First-principles data

Within r2SCAN+D3(BJ), a free-standing 2D crystal of Bi2Te2Se (biaxial strain ε∥ = +2%) is found to have a VBM depth below vacuum of 5.78 eV.

Within GW (G0W0@PBE), Bi2Te3 [R-3m, No. 166] is found to have a computed band gap Eg of 0.48 eV. As measured, Bi2Te3 (R-3m) has a band gap of 0.15 eV (rhombohedral tetradymite, spectroscopy).

Within r2SCAN+SOC, zinc-blende HgSe [F-43m, No. 216] is found to have a volume per atom of 29.5 A^3/atom. In experiments on HgSe (F-43m), the volume is 28.15 Å³/atom (diffraction).

Within PBE+U, Pb2TiMnO6 [P4/mmm, No. 123] is found to have a magnetic moment of 0.31 μB per atom.

HfZrGe2O8 [P2, No. 3] (+1% equibiaxial strain in (100), other strain components zero) was studied in r2SCAN, where its energy relative to the unstrained structure equals 2.774 meV/atom and its mean in-plane stress (negative in compression) equals 4.017 GPa.

CuGaO2 [Cmc2_1, No. 36] ((001) in-plane biaxial strain of +1.5%) was studied in rev-vdW-DF2, where its lattice parameter along the a axis equals 3.273 Å, its lattice parameter b equals 5.671 Å, its cell length c equals 10.50 Å, its ρ_calc equals 5.631 g cm⁻³, its mean nearest-neighbor separation equals 1.915 Å and its smallest first-neighbour distance of oxygen equals 1.842 Å. Experiment gives unstrained CuGaO2 (R-3m) a density of 6.034 g/cm³ (X-ray).

CaPd5 [P6/mmm, No. 191] ((0001) in-plane biaxial strain of -0.8%) was studied in SevenNet-0 (machine-learned potential), where its min. optical phonon freq. at Γ (imag. as negative) equals -32.77 cm-1.

A free-standing 2D crystal of HfS2 (cell parameters taken from HfSe2) was studied in HSE06, where its computed smallest direct gap equals 3.075 eV.

GeSiO4 [C2, No. 5] (uniaxial strain ε = -1.5% along [001]) was studied in PET-OMat-S (machine-learned potential), where its volume per atom equals 16.1 A^3/atom.

CaCu3Ru4O12 [Im-3] was studied in PBE, where its magnetic moment equals 0.18 μB per atom.

Sc4GaN5 [R-3m, No. 166] was studied in PBE, where its ρ_calc equals 4.769 g cm⁻³, its mean nearest-neighbor separation equals 2.226 Å, its lattice parameter along the a axis equals 3.170 Å, its cell length c equals 38.35 Å and its mean Ga-site bond distance (CN = 6) equals 2.187 Å.

Within PBEsol, AlSb (uniaxial strain ε = -1.5% along [001]) is found to have a low-frequency dielectric constant of 13.3. In the lab, unstrained AlSb (zincblende, F-43m) shows a static permittivity of 11.